DFT results

crystal & symmetry & system & measured & method & remark & highest zone-center phonon [cm-1] \\
\hline
hexagonal HfWS$_{2}$Te$_{2}$ & P$\bar{6}$m2 & - & - & r²SCAN+rVV10 & without LO-TO splitting & 377 \\
tetragonal CoNi$_{2}$Al$_{3}$ & P4/mmm & - & - & DFT-PBEsol & without LO-TO splitting & 373 \\
tetragonal Sr$_{2}$TiSnO$_{6}$ & I4/m & - & - & DFT-PBEsol & without LO-TO splitting & 785 \\
cubic Pd$_{2}$NiSn & Fm$\bar{3}$m & - & - & SevenNet-0 (machine-learned potential) & without LO-TO splitting & 150 \\
HfZrTiS6 & Cm & +2.4% axial strain in the [010] direction & - & PET-OMAD-S+D3(BJ) (machine-learned potential) & without LO-TO splitting & 351 \\
Cu2RhAl3 & Cmmm & - & - & DFT-HSE06 & without LO-TO splitting & 335 \\
Ge5Si3 & P-43m & - & - & DFT-PBEsol & without LO-TO splitting & 400 \\
cubic Pt$_{3}$Al & - & under biaxial strain of -1.6% in the (110) plane & - & CHGNet 0.3.0 (machine-learned potential) & without LO-TO splitting & 223 \\
monoclinic AgK$_{2}$Rb$_{2}$F$_{5}$ & C2/m & - & - & DFT-PBEsol & without LO-TO splitting & 258 \\
beta-manganese monoboride & - & - & - & SevenNet-0 (machine-learned potential) & without LO-TO splitting & 730 \\
trigonal ordered Cd$_{0.875}$Hg$_{0.125}$S & P3m1 & - & - & DFT-PBEsol & without LO-TO splitting & 295 \\
CdBeZn2S4 & P3m1 & +4.5% shear strain between [1-100] and [0001] & - & DFT-r2SCAN & without LO-TO splitting & 590 \\
InAlAsSb & R3m & - & - & DFT-PBEsol & without LO-TO splitting & 323 \\
tetragonal CaRh$_{2}$GaSi & I4mm & - & - & DFT-HSE06 & without LO-TO splitting & 374 \\
wurtzite aluminium antimonide & - & - & AlSb (F-43m): highest zone-centre phonon = 319 cm⁻¹ (infrared reststrahlen reflectivity) & DFT-r2SCAN & without LO-TO splitting & 325 \\
K2AuBr2Cl2 & Cmmm & -1% biaxial strain in the (001) plane & - & PET-OMAD-S (machine-learned potential) & without LO-TO splitting & 278 \\